First-principles data

Task: estimate the r2SCAN meta-GGA result for the LiPd2Si(110) surface (Fm-3m).
Answer: surface energy γ 1.03 J m⁻²

Q: What does r2SCAN meta-GGA give for AsGa3Ta2 (Amm2)?
A: The calculated density is 11.04 g/cm^3, the decomposition energy ΔEd (compound minus competing phases) is 107 meV atom⁻¹, the cohesive energy per atom is 4.81 eV per atom and the D(EF) is 0.14 per eV per atom.

Task: estimate the r2SCAN meta-GGA result for Rh2TiZn (Fm-3m).
Answer: cell volume per atom 13.8 A^3/atom

Q: What does HSE06 hybrid DFT give for O6Sn2Zr (Cmmm)?
A: The cell volume per atom is 12.3 A^3/atom.

Task: estimate the r²SCAN+rVV10 result for the Be4Se5Zn(20-1) surface (P21).
Answer: surface energy γ 0.61 J m⁻²

Task: estimate the r²SCAN+U result for AgCrO4 (Pnma).
Answer: calculated density 4.38 g/cm^3 and decomposition energy ΔEd (compound minus competing phases) 18 meV atom⁻¹

Q: What does r²SCAN+U give for Ca4NdO13V3 (P-3) (remark: 4f moments left out)?
A: The magnetic moment is 0.00 μB per atom.

Q: What does r2SCAN meta-GGA give for Si4B4O7N4H2 (Pm)?
A: The ε∞ (r2SCAN) is 2.40.

Q: What does r2SCAN meta-GGA give for Te48Zr25 (P3)?
A: The magnetic moment is 0.00 μB per atom.

Q: What does r2SCAN meta-GGA give for LiSb3O8 (P21/c)?
A: The cell volume per atom is 11.3 A^3/atom.
When it is measured, the volume is 11.20 Å³/atom (diffraction).

Task: estimate the r2SCAN meta-GGA result for LuO2Rb (R-3m).
Answer: calculated density 7.47 g/cm^3, decomposition energy ΔEd (compound minus competing phases) -98 meV atom⁻¹ and cohesive energy per atom 5.64 eV per atom
When it is measured, the density is 7.6 g/cm³.

Q: What does HSE06 hybrid DFT give for Mg2Sc2Ti2O9 (P-3c1)?
A: The ΔHf is -3.28 eV per atom.